First-principles data

MgZn3S3Te in P3m1 by vdW-DF3-opt1 → calculated direct band gap 0.227 eV
C6H15N3O7 in P21 by rVV10 → calculated direct band gap 3.574 eV
Na2PbF2I4 in I4/mmm by SCAN+rVV10 → calculated direct band gap 0.476 eV
La4PtO8 in Cmmm by PBEsol+U → calculated direct band gap 2.078 eV
C2H6Cl5SeTa in Cmc21, biaxial ε_∥ = +1%, (001) plane by r²SCANh → calculated direct band gap 3.260 eV
In4GaB2P7 in Imm2, biaxial ε_∥ = +3%, (010) plane by PBEsol → calculated direct band gap 0.232 eV
9R-ZnS in R3m by PBE0 → calculated direct band gap 4.102 eV [experiment: ZnS (zincblende, F-43m): band gap = 3.54 eV (300 K, direct)]
C4H10NO5Re in Pca21 by HSEsol+SOC → calculated direct band gap 5.297 eV
Ag2CuPO4 in P1 by ωB97X → calculated direct band gap 7.175 eV
C10H8BCl2N2 in P-1, pressure: 1 GPa by r²SCAN0 → calculated direct band gap 1.081 eV
Ga4TeSe3 in Cm, under uniaxial strain of +2.4% in the [010] direction by r²SCAN+D3(BJ) → calculated direct band gap 0.960 eV
coesite (SiO2) in C2/c, under uniaxial strain of -2.4% in the [001] direction by MGGAC (remark: doubtful: a label or description may not fit the structure that was computed) → calculated direct band gap 7.233 eV [experiment: unstrained SiO2 (P42/mnm): optical gap = 8.75 eV (single crystal, 290 K, optical absorption threshold)]